DFT results

Formula, Symmetry, System, Functional, Remark, Result, experimental value
NaSnPO5, C2/c, -, DFT-r2SCAN, -, electron effective mass 0.50 m_e, -
CdSn3O4, I4mm, at 4 GPa, r²SCAN+rVV10, -, calculated band gap 0.40 eV, -
iridium tetrafluoride, Fdd2, at 2.5 GPa, SCAN+rVV10, -, magnetic moment 0.20 μB/atom, -
Ni4VSi3, Cmm2, -, WC, -, density of states within about 0.2 eV of the Fermi level 0.733 states/eV per atom, -
Ba2Ir2Al7Cd, P2/m, -, DFT-HSE06, -, density of states within about 0.4 eV of the Fermi level 0.352 states/eV per atom, -
NiRuCu3, Imm2, +3.38% shear strain between [010] and [100], DFT-HSE06, -, density of states within about 0.2 eV of the Fermi level 0.548 states/eV per atom; energy relative to the unstrained cell 4.500 meV/atom; shear stress 3.694 GPa, -
IrPd2Ge4, P-1, +1% uniaxial strain along [001], DFT (LDA), -, density of states within about 0.2 eV of the Fermi level 0.334 states/eV per atom, -
Bi6O8S, R-3, -, DFT-PBEsol, doubtful, hole mass (harmonic mean over directions) 1.628 m_e, -
silver aluminum sulfide, Pna2_1, -1.5% [001] uniaxial strain, DFT-PBEsol, -, calculated smallest direct gap 2.036 eV, "AgAlS2 (I-42d): band gap = 3.19 eV (the energy of the direct band-edge exciton, at 300 K, by thermoreflectance spectroscopy, on a single crystal)"
La4YZr3Bi2Sb2, C2, -, DFT-r2SCAN, -, formation energy -0.83 eV/atom, -
Pb4SSe2Te, Cmme, -, GFN1-xTB (tight binding), -, volume 26.4 Å³/atom, -
Y4InGaN2, P-6m2, -, DFT-r2SCAN, -, elastic constant C33 164.1 GPa; elastic constant C44 59.15 GPa; Poisson's ratio (Hill average) 0.253; longitudinal speed of sound in a polycrystal 5.383 km/s; transverse speed of sound in a polycrystal 3.096 km/s; elastic Debye temperature 373.9 K, -
Ti2ZnN, P63/mmc, +1% biaxial strain in the (0001) plane, BEEF-vdW, -, volume 13.5 Å³/atom, -
Mg2LuWO6, C2/m, -, DFT-PBEsol, -, density 7.204 g/cm³; mean distance to the nearest neighbour 1.997 Å; lattice constant a 9.330 Å; lattice constant b 5.700 Å; lattice constant c 5.226 Å; β of the conventional cell 123.4 °, -
FeCoNi2, Pmm2, -, MACE-MPA-0 (machine-learned potential), -, volume 11.2 Å³/atom, -
NiPtO3, R-3, -, DFT (LDA), -, largest spin moment on one atom 1.335 μB, -
Rb3NbO4, I-42m, "biaxial ε_∥ = +1.5%, (100) plane", DFT-HSE06, -, "calculated smallest direct gap 4.702 eV; hole mass (harmonic mean over directions) 3.766 m_e; energy relative to the unstrained cell 1.127 meV/atom; mean in-plane stress, positive in tension 0.545 GPa", -
Ru2PtNiAl4, P4mm, on the lattice of Ru2CoNiAl4, DFT-PBEsol, -, density of states within about 0.2 eV of the Fermi level 0.385 states/eV per atom; shear modulus (Hill average) 117.1 GPa; Young's modulus (Hill average) 304.5 GPa; elastic constant C11 367.2 GPa; elastic constant C12 210.0 GPa; elastic constant C13 183.5 GPa, -
BeHgZn3Se5, C2, "Imm2 configuration, 20% heteroatomic pairs", DFT-HSE06, -, lattice constant a 5.632 Å; lattice constant b 28.91 Å; lattice constant c 3.979 Å; density 5.801 g/cm³; mean distance to the nearest neighbour 2.428 Å, -
Mg4Sb2S, I4/mmm, -, DFT-HSE06, -, calculated band gap 0.51 eV, -
CaCrBr6, R-3, -, HSE12s, -, elastic constant C11 32.95 GPa; elastic constant C12 15.65 GPa; elastic constant C13 15.87 GPa; elastic constant C33 38.66 GPa; largest spin moment on one atom 3.068 μB, -
PuAl2, Fd-3m, -, DFT-r2SCAN, "not the ground state; doubtful: the average over energy may be far from the value at the Fermi level itself, and can even change the other way", density of states within about 0.2 eV of the Fermi level 0.872 states/eV per atom, -
Sb2Ga2SSe5, P-3m1, -, DFT (LDA), -, calculated band gap 0.00 eV, -
PbSn4MgSe6, P2/m, -, DFT-HSE06, -, calculated band gap 0.00 eV, -
Fe4Co4PtNi, Amm2, -1.5% uniaxial strain along [001], DFT-r2SCAN, -, density of states within about 0.2 eV of the Fermi level 0.734 states/eV per atom; spin polarisation near the Fermi level -67.66 %; largest spin moment on one atom 2.955 μB, -
UCu2P2, P-3m1, "(10-10) in-plane biaxial strain of +2.25%, no out-of-plane cell relaxation", DFT-r2SCAN, -, density of states within about 0.2 eV of the Fermi level 0.344 states/eV per atom; spin polarisation near the Fermi level 88.81 %; largest spin moment on one atom 2.099 μB, unstrained UCu2P2 (P-3m1): ordered moment = 2 μB (for U)
LaMn2Al5, I4/mmm, -, DFT-r2SCAN, -, volume 18.0 Å³/atom, -
LaCuF6, R-3, -, DFT-HSE06, -, magnetic moment 0.25 μB/atom, -
Sc3AuGa3Ge2, P-62m, -, MACE-MPA-0 (machine-learned potential), -, lowest optical phonon at the zone centre (negative if imaginary) 61.74 cm⁻¹, -
VSnSe4, C2/m, lattice parameters set to VPtSe4 values, DFT-HSE06, -, largest spin moment on one atom 1.739 μB, -
Ba2MgBi2, Cmc2_1, "uniaxially strained by -2.4% along [010], zero transverse strain", PET-OMat-S (machine-learned potential), -, "energy relative to the unstrained cell 3.127 meV/atom; uniaxial stress, positive in tension -1.030 GPa", -
C4H8N2OS, P2_1/c, at 4 GPa, r²SCAN+D3(BJ), doubtful: the cell may not be fully relaxed; without LO-TO splitting, highest zone-center phonon 3544 cm-1, -